Calculated properties

At the HSE06 level, Sr7W5O22 (P-1) shows an average volume per atom of 15.9 A^3/atom.

According to r2SCAN+U, LiGeVO4 (No. 74) has an average volume per atom of 9.7 A^3/atom.

At the r2SCAN+rVV10 level, CoNi23Ga12Sb12 (No. 12) shows an average volume per atom of 15.3 A^3/atom.

At the r2SCAN level, RhPt6Ge (Amm2) shows an average volume per atom of 15.6 A^3/atom.

According to r2SCAN+rVV10, PbMn2O6 (P-31m) has an average volume per atom of 10.6 A^3/atom.

According to r2SCAN+U, WO2 (No. 33) has an average volume per atom of 10.9 A^3/atom. Experimentally, WO2 (P21/c) has a volume of 11.09 Å³/atom (diffraction).

At the r2SCAN level, Li2YSiN3 (No. 12) shows an average volume per atom of 12.1 A^3/atom.

According to r2SCAN+rVV10, K2Ti3Te4 (No. 12) has an average volume per atom of 31.0 A^3/atom.

According to r2SCAN, Re2B2C (No. 194) has an average volume per atom of 9.4 A^3/atom.

According to r2SCAN, Ni23Pt19 (No. 65) has an average volume per atom of 12.9 A^3/atom.

At the r2SCAN level, NiTh2S4 (No. 4) shows an average volume per atom of 21.5 A^3/atom.

According to r2SCAN+rVV10, Be3SiO (No. 15) has an average volume per atom of 11.5 A^3/atom.

According to r2SCAN, Ti2RuO6 (No. 51) has an average volume per atom of 10.5 A^3/atom.

According to r2SCAN+rVV10, CsPd2Ti4Te8 (No. 166) has an average volume per atom of 28.0 A^3/atom.

At the r2SCAN level, TaNbS3 (No. 8) shows an average volume per atom of 18.5 A^3/atom.

At the r2SCAN+rVV10 level, MgMoO4 (No. 2) shows an average volume per atom of 14.2 A^3/atom. As measured, MgMoO4 (C2/m) has a volume of 13.23 Å³/atom (293 K, diffraction).

At the r2SCAN level, rocksalt MgSe shows an average volume per atom of 20.5 A^3/atom.

According to r2SCAN, In20Sn3N24 (No. 157) has an average volume per atom of 15.8 A^3/atom.

According to r2SCAN, Pd2Cu9Au2Zn3Sb2 (P4mm) has an average volume per atom of 14.4 A^3/atom.

According to r2SCAN, TlNdO3 (No. 73) has an average volume per atom of 16.2 A^3/atom.

According to r2SCAN, RbSc4S6 (No. 12) has an average volume per atom of 22.6 A^3/atom.

According to r2SCAN+rVV10, HoHI2 (No. 194) has an average volume per atom of 26.1 A^3/atom.

At the r2SCAN level, SrAgAs (No. 194) shows an average volume per atom of 24.9 A^3/atom. Experiment gives SrAgAs (P63/mmc) a volume of 24.55 Å³/atom (diffraction).

At the r2SCAN level, ScAgAl3 (No. 65) shows an average volume per atom of 17.5 A^3/atom.

At the HSE06 level, SrSn(PO4)2 (No. 15) shows an average volume per atom of 13.5 A^3/atom. In the lab, it shows a volume of 13.23 Å³/atom (293 K, diffraction).

According to r2SCAN, Ag14ZnSn (No. 38) has an average volume per atom of 17.5 A^3/atom.

According to r2SCAN+U, Y17FeMo6O36 (P1) has an average volume per atom of 14.0 A^3/atom.

At the r2SCAN+rVV10 level, NaLiHfGeO5 (No. 4) shows an average volume per atom of 12.4 A^3/atom.

At the r2SCAN level, Li5Au6Al (P2/m) shows an average volume per atom of 15.0 A^3/atom.

At the PBE0 level, NaAgBeSiS4 (No. 82) shows an average volume per atom of 19.6 A^3/atom.

At the r2SCAN level, Fe5Si (P-3m1) shows an average volume per atom of 11.5 A^3/atom.

At the r2SCAN level, Ca2Sc8Pt9 (No. 123) shows an average volume per atom of 19.2 A^3/atom.